Calculated properties

orthorhombic perovskite ZnNaF₃ by r²SCAN, of the electrons alone, at long wavelengths -> index of refraction 1.480, linear birefringence 0.002 [observed: refractive index = 1.44 (powder, at 589 nm, grain immersion in white light)]
tetragonal HgCdS₄C₄N₄ (space group No. 82) by r²SCAN -> calculated VBM–CBM gap 2.85 eV [observed: band gap = 3.27 eV]
trigonal V₂HfBaO₈ (space group No. 164) by r²SCAN -> density ρ 4.55 g/cm³, formation energy ΔEcp relative to the most competing phases -12 meV/atom, E_coh 6.47 eV atom⁻¹
K3ScCl6 (space group P21/c) by r²SCAN+rVV10 -> formation energy per atom -2.44 eV atom⁻¹
hexagonal ZnMgO₂ (space group No. 187) by HSE06 -> formation energy per atom -2.12 eV atom⁻¹
orthorhombic BeLi₆O₄ (space group No. 50) by r²SCAN -> density ρ 2.20 g/cm³, formation energy ΔEcp relative to the most competing phases 95 meV/atom, E_coh 4.31 eV atom⁻¹
hexagonal NiLi₂C (space group No. 191) by r²SCAN+rVV10 -> volume 11.7 A^3/atom
ZrRu2C (space group R-3m) by r²SCAN -> density ρ 9.03 g/cm³, E_coh 5.85 eV atom⁻¹, DOS at the Fermi level 0.541 per eV per atom
monoclinic Ti₂Zn₃MgO₈ (space group No. 9) by r²SCAN -> formation energy per atom -2.56 eV atom⁻¹
ThBe13 (space group Fm-3c) by r²SCAN -> formation energy per atom -0.17 eV atom⁻¹
NbPt3 (space group Pmmn) by r²SCAN -> formation energy per atom -0.72 eV atom⁻¹
tetragonal Ga₂GeTe (space group No. 115) by r²SCAN, averaged at 300 K -> average hole effective mass 0.35 m_0
orthorhombic ZnK₂O₂ (space group No. 72) by r²SCAN -> volume 16.7 A^3/atom
scheelite-type YAsO₄ (space group No. 88) by a calculation of effective masses (r²SCAN on HSE06's structure, without spin-orbit coupling) -> smallest principal effective mass of holes 2.96 m_0, largest principal effective mass of holes 8.01 m_0, VB1–VB2 splitting at the VBM 0.00 eV, minimum interband spacing to the next-higher band over near-edge electron states 1.23 eV, smallest separation ΔE_min to the next band for near-edge hole states 0.00 eV
hexagonal Cu₂RbSi (space group No. 187) by r²SCAN -> magnetization M 0.05 μB per atom
cubic CdHgLi₂ (space group No. 225) by PBEsol with the coupling to phonons -> Sommerfeld constant γ 4.35 mJ/(mol K²)